Crystal & Space group & System & Method & Result & experiment \\
\hline
tetragonal FeRh & P4/nmm, No. 129 & - & r²SCAN & largest atomic moment 3.16 μB; magnetisation 1.79 T; size of the spin polarisation at Fermi level 46 %; lead of parallel spins over the best other order 16.2 meV per magnetic atom & FeRh (CsCl-type, Pm-3m): saturation moment per atom 1.85 μB (polycrystal, 52.0 at.% Rh; high-temperature ferromagnetic phase, extrapolated to 0 K, magnetization); FeRh (Pm-3m): ordered moment 3.3 μB (for Fe, neutron diffraction) \\
Rb5Mn2O8(O2)2 & P-1 & - & r²SCAN & density 3.49 g/cm³; energy above competing phases 23 meV/atom; cohesive energy 3.80 eV/atom & - \\
TaFeIr2Al2 & P-3m1 & - & r²SCAN & mean energy of a set of vacancies 0.82 eV & - \\
tetragonal LiWAsO6 & P4_2nm, No. 102 & - & r²SCAN & electronic permittivity by r2SCAN 4.99 & - \\
orthorhombic Y2CdGa3Ge(190) surface & Cmcm, No. 63 & - & r²SCAN & work function 4.01 eV & - \\
triclinic Mg10V2O13 & P-1, No. 2 & - & r²SCAN & calculated band gap 0.95 eV & - \\
Ni2Pt & I4/mmm & (103) surface & r²SCAN & adsorption energy of H2O by r2SCAN -0.58 eV; adsorption energy of NH3 by r2SCAN -0.98 eV; adsorption energy of H2O less that of NH3 by r2SCAN 0.40 eV & - \\
monoclinic ZnBe4Se4S & P2_1, No. 4 & - & G0W0 from r2SCAN (with r2SCAN's spin-orbit coupling added) & calculated least direct gap by G0W0 with spin-orbit coupling 4.95 eV; calculated excess of the least direct gap over the band gap by G0W0 with spin-orbit coupling 0.23 eV & - \\